First-principles data

Q: What does DFT-r2SCAN give for InB4P3As2 (Imm2)?
A: The cell volume per atom is 14.8 Å³/atom.

Q: What does vdW-DF-cx give for VTe2 (P-6m2)?
A: The net spin moment is 0.31 Bohr magnetons per atom.

Q: What does DFT-HSE06 give for CuNbO3 (C2/m) (-1% biaxial strain in the (001) plane)?
A: The minimum optical phonon frequency ω_min at the Γ point (imaginary modes negative) is 43.05 cm⁻¹.

Q: What does vdW-DF3-opt2 give for Y2PtPd (Fm-3m)?
A: The formation energy per atom is -1.09 eV atom⁻¹.

Q: What does DFT-HSE06 give for WNi3Cd2 (P4/mmm)?
A: The bulk modulus K is 159 GPa.

Task: estimate the vdW-DF-C09 result for CsAsS2 (R-3m).
Answer: cell volume per atom 25.7 Å³/atom

Task: estimate the PBE0-1/3 result for Al6As5Sb (P3m1) (+3% equibiaxial strain in (0001), other strain components zero).
Answer: calculated lowest direct bandgap 2.482 eV

Q: What does GFN1-xTB (tight binding) give for SnSi7 (Amm2) (ε = +2.25% along [001], all other strain components zero)?
A: The total energy per atom referenced to zero strain is 4.185 meV atom⁻¹ and the σ_uniaxial (tensile > 0) is 2.549 GPa.

Q: What does PET-OMAD-S (machine-learned potential) give for CaAl2Sb2 (R-3m)?
A: The G_VRH is 28.85 GPa, the E_Hill is 72.08 GPa, the elastic stiffness constant C11 is 96.53 GPa, the elastic stiffness constant C12 is 24.52 GPa, the elastic stiffness constant C13 is 29.73 GPa and the elastic stiffness constant C33 is 72.69 GPa.

Q: What does DFT-PBEsol give for Zr2AlC MAX phase?
A: The electronic density of states near the Fermi level (within about 0.2 eV) is 0.331 states/eV per atom.

Task: estimate the DFT-PBEsol result for V2AlC MAX phase (-1.5% equibiaxial strain in (10-10), other strain components zero).
Answer: resistivity ρ at 300 K 14.6 μΩ-cm
In the lab, unstrained V2AlC (P63/mmc) shows a resistivity of 80 μΩ cm (polycrystal, 295 K, four-probe).

Q: What does DFT-r2SCAN give for W2IrRh (Pmm2)?
A: The electronic density of states near the Fermi level (within about 0.2 eV) is 0.654 states/eV per atom, the Fermi velocity averaged over the Fermi surface is 5.541 10⁵ m/s, the direction-averaged ω_p is 6.576 eV and the direction-averaged resistivity scaling figure of merit (ρ_0λ) is 7.381 10⁻¹⁶ Ω m².

Task: estimate the DFT-HSE06 result for CaAgSn3 (I4mm).
Answer: calculated electronic band gap 0.00 eV

Q: What does DFT-PBEsol give for HfSe (P6_3/mmc) (remark: without LO-TO splitting)?
A: The top zone-centre optical mode is 206 cm⁻¹.

Task: estimate the DFT-r2SCAN result for ScAlRh2 (Fm-3m).
Answer: formation energy per atom -1.17 eV atom⁻¹

Q: What does MEAM (force field) give for MnNi7 (Fm-3m) (-1.5% (001) biaxial strain)?
A: The total energy per atom referenced to zero strain is 3.688 meV atom⁻¹ and the ⟨σ_∥⟩ (tension positive) is -3.652 GPa.